[PET-OMat-S (machine-learned potential)] rocksalt titanium mononitride (space group Fm-3m, #225) (remark: without LO-TO splitting): highest Γ-point phonon frequency = 486 cm-1
[SevenNet-0 (machine-learned potential)] B2 CoAl (space group Pm-3m), +4.5% uniaxial strain along [111], other dimensions held (remark: without LO-TO splitting): highest Γ-point phonon frequency = 234 cm-1
[rVV10] α-germanium monoselenide, +2% equibiaxial strain in (100) (remark: without LO-TO splitting): highest Γ-point phonon frequency = 213 cm-1 [measured: unstrained GeSe (gamma, hexagonal layered, P63mc): highest zone-centre phonon 269 cm⁻¹ (Raman spectroscopy)]
[DFT-PBE] Ba2SnPbO6 (space group Fm-3m), -1% biaxial strain in the (001) plane (remark: without LO-TO splitting): highest Γ-point phonon frequency = 687 cm-1
[SevenNet-l3i5 (machine-learned potential)] Cs2Pb2Cl3Br3 (space group Pmm2, #25) (remark: without LO-TO splitting): highest Γ-point phonon frequency = 190 cm-1
[revPBE+D3(BJ)] As2S3 (diarsenic trisulfide) (space group C2/m, #12) (remark: without LO-TO splitting): highest Γ-point phonon frequency = 345 cm-1
[DFT-PBE] NiAs-type chromium antimonide (space group P63/mmc, #194) (remark: without LO-TO splitting): highest Γ-point phonon frequency = 267 cm-1
[PET-OMat-S (machine-learned potential)] Sb4S3SeTe2, freestanding sheet, uniaxial strain of +4% parallel to the shortest primitive vector, no Poisson relaxation (remark: without LO-TO splitting): highest Γ-point phonon frequency = 236 cm-1